Computed values

With CHGNet 0.3.0 (machine-learned potential), we obtain for O4SbV (#65) an average volume per atom of 12 Å3/atom.
With PBE, we obtain for GeP4Si2 (#11) an average volume per atom of 23 Å3/atom.
Calculations on Ag3PS4 (#121) with PET-MAD-S 1.6+D3(BJ) (machine-learned potential) yield an average volume per atom of 21 Å3/atom. Measurements on Ag3PS4 (Pmn21) find a volume of 21.32 Å³/atom (diffraction).
Calculations on CSi (#156) with PET-OMat-S (machine-learned potential) yield an average volume per atom of 11 Å3/atom. Measurements on CSi (R3m) find a volume of 10.33 Å³/atom (diffraction).
Calculations on Ga2In2PSb3 (#160) with PET-OMAD-S (machine-learned potential) yield an average volume per atom of 29 Å3/atom.
Calculations on Au (#225) with LDA yield an average volume per atom of 17 Å3/atom. When it is measured, the volume is 16.88 Å³/atom (293 K, diffraction).
Calculations on NaCl-type CNb with PBE yield an average volume per atom of 11 Å3/atom. When CNb (Fm-3m) is measured, the volume is 11.16 Å³/atom (diffraction).
With MACE-MPA-0 (machine-learned potential), we obtain for Si2Ti (#225) an average volume per atom of 17 Å3/atom. In experiments on Si2Ti (Fddd), the volume is 14.14 Å³/atom (diffraction).